Simulation summary

## rhombohedral HgZn2O3 [R3], ε_biax = +2.4% in the (0001) plane
vdW-DF-C09 results
atomic volume: 14 Å³/atom

## Hf3SnO8 [C222], on the lattice of Hf3TiO8
PBEsol results
CBM effective mass: 0.74 m₀

## orthorhombic HfZrW3Ti3Si8 [Pmm2], ε_biax = +2.4% in the (001) plane
PET-OMAD-S (machine-learned potential) results
atomic volume: 16 Å³/atom

## Cs2Au2Br3Cl3 [Fmm2]
PBE0@PBE results
computed band gap: 1.9 eV

## Sr3CaSe4 [Cmmm], -2.4% biaxial strain in the (001) plane, other dimensions held
r2SCANh results
computed min. direct gap: 3.043 eV

## B3 ZnO, ε_biax = -3% in the (110) plane
PBEsol results
atomic volume: 12 Å³/atom
experimental value: unstrained ZnO (P63mc): volume 11.90 Å³/atom (293 K, diffraction)

## tetragonal EuSrTi2O6 [P4/mmm]
MACE-MPA-0 (machine-learned potential) results
remark: without LO-TO splitting
highest-frequency Γ mode without LO–TO splitting: 657 cm-1

## 2H-SiC, initial structure: wurtzite
GFN1-xTB (tight binding) results
energy difference ΔE with respect to the R3m phase: -546.7 meV/atom

## HfZr3Cu2 [P2/m], +1.5% shear strain between [001] and [010]
PBEsol results
computed band gap: 0.0 eV

## orthorhombic FeCo2Ni [Pmm2]
LDA (VWN) results
magnetic moment: 1.5 Bohr magnetons per atom

## tetragonal TlGaAs2 [P4/mmm]
PBE results
DOS within ~0.2 eV of E_F: 0.368 states/eV per atom

## rhombohedral RbLuAsI [R3m], under an applied pressure of 4 GPa
PBEsol results
hole effective mass m_h* harmonically averaged over directions: 0.687 m₀